DFT results

formula  symmetry  system  functional  volume [Å³ per atom]  measured
NbPd₂  Immm  at a pressure of 4 GPa  GGA-PBEsol  15.0  -
NbPdAl  I4mm  -  r2SCAN+SOC  15.5  -
HfPtNiZn  Imm2  -  r2SCAN meta-GGA  15.1  -
Ge₅SSeTe₃  R3m  -  BEEF-vdW  35.1  -
delafossite AgInO2  R-3m  +1.2% uniaxial strain along [1-100]  rMS-RPBEl  15.3  unstrained AgInO2 (R-3m): volume = 14.63 Å³/atom (diffraction)
rhombohedral LaAlO₃  R3̄c  uniaxial strain ∥ [112̄0]: -1%  GGA-PBEsol  10.7  unstrained LaAlO3 (R-3c): volume = 11.05 Å³/atom (diffraction)
B4AlSb3As2  Imm2  -  HSE06 hybrid DFT  17.9  -
Mg₃S₂Se  Immm  -  SevenNet-0 (machine-learned potential)  18.9  -